Calculated properties

In experiments on NaMoTl2F6 (Fm-3m), a = 8.64 Å (powder, X-ray diffraction). DFT-r2SCAN predicts that NaMoTl2F6 [Fm-3m] has a lattice constant a of 8.601 Å.

optB88-vdW predicts that Ru substituting for Ir in IrO2 [P42/mnm] (1 in 8) has a density of states within about 0.4 eV of the Fermi level of 0.481 states/eV per atom.

PET-OMat-S (machine-learned potential) gives rhombohedral ScGaN₂ [R3̄m] a volume of 10.7 Å³ per atom.

DFT-PBEsol gives the (100) face of tetragonal TiVO₄ [I4₁md] (9.7-Å-thick slab) a work function of 5.39 eV.

DFT-HSE06 predicts that the (0001) face of trigonal La₂Pd₆B [P3̄m1] (21.2-Å-thick slab) has a density of states within about 0.2 eV of the Fermi level of 0.285 states/eV per atom.

DFT (LDA) gives the (101̄1) face of rhombohedral Co₂PtNi₂ [R3̄m] (6.7-Å-thick slab) (remark: doubtful: it includes the strain energy of another functional's geometry) a surface energy of 2.84 J/m².

DFT-HSE06 gives monoclinic InAlSe₂ [C2/c] a calculated band gap of 0.96 eV.

DFT-r2SCAN predicts that triclinic MgLiCuSiSTe₃ [P1] has a shear modulus (Hill average) of 19.31 GPa, a Young's modulus (Hill average) of 50.50 GPa, a highest zone-centre vibration of the computed cell of 443.4 cm⁻¹, a Poisson's ratio (Hill average) of 0.308, a longitudinal speed of sound in a polycrystal of 4.042 km/s and a transverse speed of sound in a polycrystal of 2.130 km/s.

DFT-PBEsol predicts that orthorhombic Na₂SnI₄ [Cmmm] has a volume of 37.2 Å³ per atom.

DFT-r2SCAN predicts that a neutral W vacancy (site 2 of 3) in TaW6Mo [Cmmm] (32-atom cell) has a mean outward shift of the defect site's first shell of neighbours of -0.036 Å and a largest shift of a host atom of 0.085 Å.

DFT-PBEsol predicts that a neutral Ge-on-Al antisite in CaPt2AlGe [P4/nmm] (30-atom cell, from the pure elements) has a defect formation energy of 0.54 eV.

EAM (force field) predicts that orthorhombic Ta₆Mo₃W₂Co [Immm] has a shear modulus (Hill average) of 80.10 GPa, a Young's modulus (Hill average) of 212.6 GPa, a highest zone-centre vibration of the computed cell of 229.5 cm⁻¹, an energy of mixing from Ta6Mo5Co and Ta6W5Co in the Immm structure of 1.884 meV/atom, a Poisson's ratio (Hill average) of 0.327 and a longitudinal speed of sound in a polycrystal of 4.543 km/s.